Calculations on NiAs-type PbPt with r2SCAN-L yield a formation energy per atom of -0.3 eV/atom. Measurements on it find a formation enthalpy of -69.39 kJ/mol (high-temperature direct synthesis calorimetry).

Calculations on A15 Cr3Si with HSEsol yield a calculated band gap Eg of 0.0 eV. Experimentally, it has a band gap of 0 eV (A15, metallic, no gap).

With vdW-DF2, we obtain for cubic PbCsCl3 a formation energy per atom of -1.8 eV/atom.

Calculations on rock-salt NaBr (Fm-3m, no. 225) (based on the r²SCAN-rVV10 crystal structure) with LC-ωPBE yield a calculated minimum direct band gap of 10.59 eV. In the lab, it shows a band gap of 7.1 eV.

With optB86b-vdW, we obtain for C-type Sc2O3 a B0 of 176 GPa. Experimentally, Sc2O3 (Ia-3) has a bulk modulus of 189 GPa (powder, equation of state).

With rev-vdW-DF2, we obtain for Sn2Hg3K2S8 (Aea2, no. 41) a lattice parameter a of 19.682 angstrom, a unit-cell parameter b of 9.985 angstrom and a length of lattice vector c of 8.420 angstrom. Experimentally, it has a = 19.563, b = 9.853, c = 8.467 Å (293 K, diffraction, on the paper's own axes).

Calculations on rock-salt SnTe (Fm-3m, no. 225) with BEEF-vdW yield a B0 of 37 GPa. Experiment gives SnTe (Fm-3m) a bulk modulus of 37.8 GPa (isotropic average of measured elastic constants).

Calculations on columbite-(Mn) (Nb2MnO6) with B3LYP (remark: in its own antiferromagnetic order) yield a magnetization M of 0.0 μB per atom.

Calculations on Ta2NiO6 (P42/mnm, no. 136) (r2SCAN+U relaxed structure) with G0W0 from r2SCAN+U yield a calculated minimum direct band gap of 4.52 eV.

Calculations on bromargyrite (AgBr) with HSE06+D3 yield a c33 of 76.7 GPa, a c44 of 7.4 GPa and a c66 of 7.4 GPa. Experimentally, it has a C44 of 7.2 GPa (single crystal, 293 K, ultrasonic).

With r2SCAN+D4, we obtain for Na2Zn3Se4O12 (C2/c, no. 15) a mean atomic volume of 14 Å³ per atom. As measured, Na2Zn3Se4O12 (C2/c) has a volume of 14.16 Å³/atom (293 K, diffraction).

Calculations on post-perovskite PtCaO3 with r2SCAN+D3 yield a lattice parameter a of 3.132 angstrom, a unit-cell parameter b of 9.842 angstrom and a length of lattice vector c of 7.327 angstrom. Experiment gives PtCaO3 (Cmcm) a = 3.126, b = 9.92, c = 7.351 Å (diffraction, on the paper's own axes).

Calculations on wurtzite GaN (P63mc, no. 186) with optB88-vdW yield a c33 of 361 GPa, a c44 of 89.6 GPa and a c66 of 106 GPa. Measurements on it find a C33 of 398 GPa (wurtzite, single crystal, bulk), a C44 of 105 GPa (wurtzite, single crystal, bulk) and a C66 of 115.4 GPa (wurtzite, 0 K, antenna-transmission acoustic resonance).

With HSEsol, we obtain for Heusler AlVMn2 (Fm-3m, no. 225) a magnetization M of 1.2 μB per atom. Measurements on it find a saturation moment per atom of 0.455 μB (L2_1).

With G0W0 and the Bethe-Salpeter equation, for the lowest exciton, which may be dark or indirect, we obtain for rock-salt RbBr (Fm-3m) (on the r2SCAN+rVV10 structure) a calculated optical energy gap of 6.53 eV. Measurements on RbBr (Fm-3m) find an optical gap of 6.6 eV (lowest absorption peak).

Calculations on Pb2O3 (P21/c, no. 14) with r2SCAN, corrected for spin-orbit coupling yield a formation energy per atom of -1.0 eV/atom. In experiments on it, the formation enthalpy is -491.7 kJ/mol (298 K).

With r2SCAN+D4, we obtain for MoAg2I4O14 (C2/c, no. 15) a formation energy per atom of -0.7 eV/atom.

With B3LYP, we obtain for chalcopyrite InCuTe2 a calculated band gap Eg of 1.1 eV. When it is measured, the band gap is 0.95 eV.

Calculations on Zn2P2S6 (C2/m, no. 12) (based on the r²SCAN-rVV10 crystal structure) with mBJ yield a calculated minimum direct band gap of 3.26 eV.

With RPBE, we obtain for SnTi2C MAX phase a lattice parameter a of 3.197 angstrom and a length of lattice vector c of 13.920 angstrom. In the lab, it shows a = 3.16, c = 13.67 Å (MAX phase).

Calculations on YFe3 (R-3m) with PBE+D3 yield a formation energy per atom of -0.1 eV/atom.

Calculations on O3-CoLiO2 with B3LYP (remark: the highest of several in any direction) yield a νLO(Γ) of 709 cm^-1.

With BLYP, we obtain for Mg3Cd (P63/mmc) a lattice parameter a of 6.408 angstrom and a length of lattice vector c of 5.099 angstrom. When Mg3Cd (P63/mmc) is measured, a = 6.26, c = 5.07 Å (D0_19, phase below 160 °C).

With vdW-DF3-opt2, we obtain for chalcopyrite AlCuS2 (I-42d, no. 122) a B0 of 85 GPa. Experimentally, it has a bulk modulus of 99 GPa (chalcopyrite).

With PBE, we obtain for SbTeI (C2/m, no. 12) a formation energy per atom of -0.2 eV/atom. Experimentally, it has a formation enthalpy of -55.9 kJ/mol (at 298 K, by electromotive force measurements).

With r2SCAN0, we obtain for orthorhombic BaI2 (Pnma) a mean atomic volume of 43 Å³ per atom. Experimentally, it has a volume of 42.18 Å³/atom (diffraction).

With r2SCAN, we obtain for Mn2Ti (P63/mmc, no. 194) a spin moment of manganese of 2.88 Bohr magnetons.

Calculations on Tl6SI4 (P4/mnc, no. 128) with PBE+D3 yield a formation energy per atom of -0.6 eV/atom. In experiments on it, the formation enthalpy is -595 kJ/mol (at 298 K, by electromotive force measurements).

With rVV10, we obtain for Pb5Ge3O11 (P3, no. 143) a mean atomic volume of 18 Å³ per atom. Experiment gives it a volume of 16.95 Å³/atom (298 K, diffraction).

Calculations on fluorite EuF2 with PBE0 yield a mean atomic volume of 17 Å³ per atom. Measurements on it find a volume of 16.23 Å³/atom (diffraction).

Calculations on chalcopyrite GaLiTe2 (I-42d, no. 122) (based on the r²SCAN-rVV10 crystal structure) with HSE06 with spin-orbit coupling yield a calculated minimum direct band gap of 2.37 eV. As measured, it has a band gap of 2.31 eV (chalcopyrite).

With PBE+U, we obtain for spinel MnFe2O4 (Fd-3m) a c33 of 202 GPa, a c44 of 76.3 GPa and a c66 of 76.3 GPa.